First-principles data

Nb₅Hf (C2/m, monoclinic), uniaxial [100] strain of -0.5%
functional: WC
density of states N(E) averaged over approximately E_F ± 0.2 eV: 1.508 states/eV per atom

Cd2Zn2S3Se (Amm2)
functional: r²SCAN
remark: without LO-TO splitting
highest Γ-point phonon frequency: 306 1/cm

HfTaSe₂Te₂ (P2/m, monoclinic)
functional: BEEF-vdW
formation energy per atom: -0.77 eV atom⁻¹

P₄SeS (P1̄, triclinic)
functional: HSE06+D3(BJ)
cell volume per atom: 21.0 A^3/atom

TaPt (Amm2, orthorhombic)
functional: r²SCAN
cell volume per atom: 16.5 A^3/atom

NbRhCoNi₃ (R3m, rhombohedral)
functional: PET-OMat-S (machine-learned potential)
remark: not the ground state
arithmetic mean of the Voigt and Reuss shear moduli: 102.3 GPa
Young's modulus (Voigt–Reuss–Hill average): 263.8 GPa
ω_max(Γ) of the simulation cell: 406.0 1/cm
energy of mixing ΔE_mix (reference states: NbRhNi₄ and NbRhCo₄, both in space group F4̄3m): 17.00 meV/atom
ν_H: 0.289
longitudinal sound velocity v_l (polycrystalline): 5.973 km/s

Sr3GeO (Imma)
functional: MACE-MPA-0+D3(BJ) (machine-learned potential)
formation energy per atom: -1.57 eV atom⁻¹

Pt₂PdCu₃ (P4/mmm, tetragonal)
functional: MACE-MPA-0 (machine-learned potential)
formation energy per atom: -0.13 eV atom⁻¹

Ta₃Ru₄Cu (Pmmm, orthorhombic), ε = +4.5% along [001], all other strain components zero
functional: r²SCAN+SOC
density of states N(E) averaged over approximately E_F ± 0.2 eV: 0.292 states/eV per atom
energy difference ΔE with respect to the unstrained lattice: 33.18 meV/atom
uniaxial stress (tension positive): 14.99 GPa

Ta₃Au (P4/mmm, tetragonal)
functional: r²SCAN
basal-plane resistivity scaling figure of merit (ρ_0λ): 9.621 10⁻¹⁶ Ω m²
ρλ product along [001]: 9.416 10⁻¹⁶ Ω m²

Pt₂SeS (Fmmm, orthorhombic)
functional: PET-OMAD-S (machine-learned potential)
remark: doubtful: the cell and its end members may not have kept one structure
energy of mixing ΔE_mix (reference states: PtS and PtSe, both in space group P42/mmc): 20.23 meV/atom

NaO₃ (P2₁, monoclinic), at p = 20 GPa
functional: GGA-PBEsol
remark: doubtful: the cell's symmetry or starting geometry may have kept it from a lower structure
cell volume per atom: 9.1 A^3/atom
experiment: NaO3 (Imm2) at ambient pressure: volume 13.33 Å³/atom (diffraction)

hexagonal ZnTiO₃, uniaxial [0001] strain of +2.25%
functional: rigid-ion Morse (force field)
cell volume per atom: 10.5 A^3/atom

LiZr₃ (Pmmn, orthorhombic)
functional: GGA-PBEsol
formation energy per atom: 0.22 eV atom⁻¹

zinc blende ZnTe, uniaxial [111] strain of +1%
functional: CAM-B3LYP
computed E_g: 4.68 eV
experiment: unstrained ZnTe (F-43m): band gap 2.29 eV (298 K)

TiCoNiGa (I4̄m2, tetragonal), at p = 4 GPa
functional: r²SCAN
unit-cell edge length a: 3.804 Å
unit-cell edge length c: 6.610 Å
ρ_calc: 8.166 g/cm³
average nearest-neighbor distance: 2.520 Å
average distance from the Ni site to its 12 nearest neighbors: 2.576 Å

RbBaBi (P6₃/mmc, hexagonal)
functional: GAM
cell volume per atom: 47.0 A^3/atom

FrCs₃I₄ (Cmmm, orthorhombic)
functional: r²SCAN+D3(BJ)-ATM
hole effective mass m_h* harmonically averaged over directions: 1.277 m_e

SnPbSe2 (P63mc)
functional: optB88-vdW
remark: doubtful: it relaxed to a cell whose proportions differ from the given one's by over 8%
computed lowest direct bandgap: 1.395 eV

AlPO₄ (P2₁, monoclinic)
functional: HISS+SOC
cell volume per atom: 16.1 A^3/atom
experiment: AlPO4 (P3221): volume 12.88 Å³/atom (298 K, diffraction)

CsRbLi₂S₂ (P4mm, tetragonal)
functional: GGA-PBEsol
remark: without LO-TO splitting
highest Γ-point phonon frequency: 389 1/cm

Mg3La2Cu (Pmm2)
functional: GGA-PBEsol
cell volume per atom: 25.0 A^3/atom

Na₃BiS₄ (I4̄3m, cubic)
functional: MACE-MPA-0 (machine-learned potential)
min. optical phonon freq. at Γ (imag. as negative): 52.32 1/cm

Na₃TeO₃F₃ (R3, rhombohedral), at p = 12 GPa
functional: MACE-MPA-0+D3(BJ) (machine-learned potential)
remark: without LO-TO splitting
highest Γ-point phonon frequency: 807 1/cm

LiAlSnPbO₆ (R3, rhombohedral)
functional: GGA-PBEsol
cell volume per atom: 11.1 A^3/atom

ZrZnIn₂ (P4/mmm, tetragonal), at p = 1.5 GPa
functional: GGA-PBEsol
cell volume per atom: 19.2 A^3/atom

TiSTe (R3̄m, rhombohedral)
functional: HSE06+D3(BJ)
density of states N(E) averaged over approximately E_F ± 0.2 eV: 0.243 states/eV per atom
arithmetic mean of the Voigt and Reuss shear moduli: 28.71 GPa
Young's modulus (Voigt–Reuss–Hill average): 70.56 GPa
stiffness matrix element C11: 109.6 GPa
stiffness matrix element C12: 28.16 GPa
stiffness matrix element C13: 15.88 GPa

PtSb₂ (Fm3̄m, cubic)
functional: MACE-MPA-0 (machine-learned potential)
min. optical phonon freq. at Γ (imag. as negative): 99.33 1/cm

B2 VRu, ε = +4.5% along [111], all other strain components zero
functional: HISS
density of states N(E) averaged over approximately E_F ± 0.2 eV: 0.896 states/eV per atom
Fermi-surface average of v_F: 4.934 10⁵ m/s
energy difference ΔE with respect to the unstrained lattice: 6.943 meV/atom
uniaxial stress (tension positive): 8.821 GPa

TaSi (Pnma, orthorhombic)
functional: r²SCAN
min. optical phonon freq. at Γ (imag. as negative): 100.6 1/cm

chalcopyrite MgSiAs2 (I-42d)
functional: PET-OMAD-S (machine-learned potential)
B_0: 60 GPa

CsZnBiF₆ (P312, trigonal), -0.5% (101̄0) biaxial strain
functional: GGA-PBEsol
min. optical phonon freq. at Γ (imag. as negative): -35.21 1/cm
average ε_∞: 2.336
long-wavelength refractive index n_∞ averaged over polarisation directions: 1.528